Simulation summary

We ran LDA+U on C₁₀H₂₄Cu₂N₄O₈ in P-1 (at 4 GPa) (remark: not the ground state) and found that its net magnetization is 0.04 μB per atom. We ran PET-MAD-S 1.6 (machine-learned potential) on Sn₂MgAs₂ in R-3m and found that its bulk modulus is 44 GPa. When Rb3NiH6 in Fm-3m is calculated with r2SCAN (remark: without LO-TO splitting), the highest phonon wavenumber at q = 0 (without LO–TO splitting) is 1622 cm⁻¹. When antifluorite ReK₂Cl₆ in Fm-3m (-1.5% uniaxial strain along [001]) is calculated with MACE-MPA-0 (machine-learned potential) (remark: not the ground state), the average volume per atom is 29.0 Å^3/atom. Measurements on unstrained ReK2Cl6 (Fm-3m) find a volume of 26.64 Å³/atom (diffraction).